First-principles data

We ran PET-OMAD-S (machine-learned potential) on Ir11Ni [P-6m2] (at 6 GPa) (remark: without LO-TO splitting) and found that its highest Γ-point phonon frequency is 273 cm^-1.
When ZrGeO4 [#65] is calculated with SevenNet-0 (machine-learned potential) (remark: without LO-TO splitting), the highest Γ-point phonon frequency is 750 cm^-1. In the lab, ZrGeO4 (I41/a) shows a highest zone-centre phonon of 802 cm⁻¹ (powder, Raman spectroscopy).
We ran PET-MAD-S 1.6 (machine-learned potential) on GaH2F [#123] (remark: without LO-TO splitting) and found that its highest Γ-point phonon frequency is 1717 cm^-1.
We ran PBE+D3(BJ) on Cd2AsCl [#156] (at 3 GPa) (remark: without LO-TO splitting) and found that its highest Γ-point phonon frequency is 220 cm^-1.
When LaLuO3 [#11] is calculated with MACE-MPA-0 (machine-learned potential) (remark: without LO-TO splitting), the highest Γ-point phonon frequency is 529 cm^-1.
When willemite-II Si3N4 [#220] is calculated with PBE (remark: without LO-TO splitting), the highest Γ-point phonon frequency is 906 cm^-1. In experiments on Si3N4 (beta, P63/m), the highest zone-centre phonon is 1045 cm⁻¹ (ceramic, 300 K, micro-Raman).
When rock-salt TiC [Fm-3m] (+1.5% biaxial strain in the (001) plane) is calculated with GFN1-xTB (tight binding) (remark: without LO-TO splitting), the highest Γ-point phonon frequency is 414 cm^-1.
We ran PET-OMat-S (machine-learned potential) on YNiBi [#216] (on the lattice of YPtBi) (remark: without LO-TO splitting) and found that its highest Γ-point phonon frequency is 135 cm^-1.
When Na6Cl5I [#65] is calculated with PET-MAD-S 1.6 (machine-learned potential) (remark: without LO-TO splitting), the highest Γ-point phonon frequency is 254 cm^-1.
We ran PET-OMat-S (machine-learned potential) on Y2Sc3N5 [#166] (remark: without LO-TO splitting) and found that its highest Γ-point phonon frequency is 600 cm^-1.
When LiAuO [#139] is calculated with MACE-MPA-0+D3(BJ) (machine-learned potential) (remark: without LO-TO splitting), the highest Γ-point phonon frequency is 628 cm^-1.
When MgZnBr4 [Cmmm] is calculated with LDA (remark: without LO-TO splitting), the highest Γ-point phonon frequency is 291 cm^-1.
When Pb2CdI6 [#156] is calculated with LDA (remark: without LO-TO splitting), the highest Γ-point phonon frequency is 141 cm^-1.
We ran PBE on In2ScAlO4 [#164] (remark: without LO-TO splitting) and found that its highest Γ-point phonon frequency is 603 cm^-1.
When CuPt-ordered In2PAs (-1.5% biaxial strain in the (0001) plane) is calculated with GFN1-xTB (tight binding) (remark: without LO-TO splitting), the highest Γ-point phonon frequency is 338 cm^-1.
We ran SevenNet-0 (machine-learned potential) on CuAlTi2O6 [#123] (remark: without LO-TO splitting) and found that its highest Γ-point phonon frequency is 839 cm^-1.